DFT results

With DFT (LDA), we obtain for a freestanding sheet of ordered GeSe0.5Te0.5 (remark: doubtful) an ionization energy of 4.31 eV.
Calculations on Ge2NbW2 (space group P4/mbm) with DFT-HSE06 yield a calculated E_gap of 0.00 eV.
Calculations on CsCl-type MnPd with OFR2 (remark: not the ground state) yield a magnetization M of 2.22 μB/atom.
Calculations on HKSn (space group P21/m) with DFT-PBEsol yield a cell parameter a of 5.285 Å, a length of lattice vector b of 4.601 Å, a c-axis length of 7.048 Å, a crystallographic density D_x of 3.311 g/cm³, an avg. NN distance r_NN of 2.105 Å and a β (conventional cell) of 111.6 degrees.
Calculations on CoMn15 (space group Cmmm) with DFT-PBEsol (remark: doubtful) yield a magnetization M of 0.01 μB/atom.
With DFT-PBEsol, we obtain for AsCdCuGe2P3 (space group P1) a DOS near E_F (about ±0.2 eV) of 0.472 states/eV per atom.
Calculations on LaNiO4 (space group P-1) with DFT-PBEsol yield a DOS near E_F (about ±0.2 eV) of 0.522 states/eV per atom, a spin polarisation in the vicinity of the Fermi level of -80.40 % and a highest spin magnetic moment among all atomic sites of 0.534 Bohr magnetons.
With PET-OMat-S (machine-learned potential), we obtain for BrCl2CuIRb2 (space group Amm2) (remark: not the ground state; without LO-TO splitting) an ω_max(Γ) of 292 cm^-1.
Calculations on MgSiN2 (space group Cm) with DFT-PBEsol (remark: doubtful) yield an electron effective mass m* of 0.49 m0.
With SG4, we obtain for CaPbTe2 (space group P4/mmm) a volume per atom of 32.3 Å³ per atom.
Calculations on P2Rh2Y (space group P4/nmm) with DFT-PBEsol yield a DOS near E_F (about ±0.2 eV) of 0.484 states/eV per atom.
Calculations on BaGe3O4 (space group P-62c) (using the BaSn3O4 cell parameters) with WC yield an electron effective mass m* of 0.39 m0.
With PET-OMAD-S (machine-learned potential), we obtain for Cd2GeSe4 (space group Ama2) an enthalpy of formation of -0.34 eV/atom.
Calculations on ordered AgTaSe2.5S0.5 (space group Cm) (+1% uniaxial strain parallel to [010]) with DFT-PBEsol yield a volume per atom of 20.3 Å³ per atom.
Calculations on Co2PtPd (space group P4/mmm) (+0.5% uniaxial strain along [001]) with DFT (LDA) yield a volume per atom of 12.5 Å³ per atom.
Calculations on O8P2Zn3 (space group P-1) (-2.25% strain along [010], no Poisson relaxation) with DFT-PBEsol yield a hole conductivity effective mass (directional harmonic mean) of 1.697 m0, a strain energy E_s of 2.278 meV atom⁻¹ and a uniaxial stress (+ tensile, − compressive) of -2.933 GPa.
With DFT-PBEsol, we obtain for Rb2Sb2SSe3 (space group P1) an electron effective mass m* of 0.47 m0.
With DFT-HSE06, we obtain for Au3Co (space group Pm-3m) (remark: not the ground state; doubtful) a spin polarisation in the vicinity of the Fermi level of -18.33 %.
Calculations on Mn2SrTe3 (space group P-3m1) with DFT-r2SCAN (remark: not the ground state) yield a highest spin magnetic moment among all atomic sites of 4.480 Bohr magnetons.
Calculations on Ag2AuSb4 (space group C2/m) with DFT-HSE06 yield a DOS near E_F (about ±0.2 eV) of 0.433 states/eV per atom.
In experiments on HfGeO4 (I41/a), the volume is 10.34 Å³/atom (diffraction). With DFT-PBEsol, we obtain for hafnium germanate (HfGeO4) (space group I41/a) a volume per atom of 10.3 Å³ per atom.
With DFT-r2SCAN, we obtain for NiCu2 (space group Cmmm) a volume per atom of 11.1 Å³ per atom.
Calculations on CaGaSn (space group P63/mmc) with DFT-r2SCAN yield a cell parameter a of 4.471 Å, a c-axis length of 17.75 Å, a crystallographic density D_x of 4.938 g/cm³, an avg. NN distance r_NN of 2.872 Å, a shortest Ca–neighbor distance in the first coordination shell of 2.974 Å and a longest center-to-vertex distance in the Ca coordination polyhedron of 3.288 Å.
Calculations on O4SrU (space group R-3m) with mBEEF (remark: doubtful) yield an electron effective mass m* of 3.79 m0.
With DFT-PBEsol, we obtain for CoO3Pd (space group R-3) a calculated E_gap of 0.00 eV.
With DFT-HSE06, we obtain for AuCsSe2 (space group P4/mbm) (at 1 GPa) an electron effective mass m* of 0.51 m0.
With DFT-r2SCAN, we obtain for ordered Al2Zr0.5Ti0.5O5 (space group Amm2) a calculated E_gap of 3.62 eV.
With DFT-PBEsol, we obtain for Mg2N3P (space group Cmc21) (+2.4% strain along [010], no Poisson relaxation) a strain energy E_s of 5.117 meV atom⁻¹ and a uniaxial stress (+ tensile, − compressive) of 6.459 GPa.
With rMS-RPBEl, we obtain for Mn6FeGaO2 (space group Fm-3m) (on the lattice of Mn6FeGaN2) a magnetization M of 1.84 μB/atom.
Calculations on Co4Fe3 (space group R3) with EAM (force field) yield an elastic tensor component C44 of 40.85 GPa, a ν_VRH of 0.365, a polycrystalline longitudinal sound velocity of 4.994 km/s, a polycrystalline shear wave velocity of 2.303 km/s and a θ_D^el of 344.3 K.
Calculations on Cl4CsK2Tl (space group P2/m) with DFT-r2SCAN yield a shortest K–neighbor distance in the first coordination shell of 3.119 Å and a longest center-to-vertex distance in the K coordination polyhedron of 3.224 Å.
With DFT-HSE06, we obtain for InVO4 (space group Cmcm) (at 15 GPa) a calculated smallest direct gap of 3.943 eV.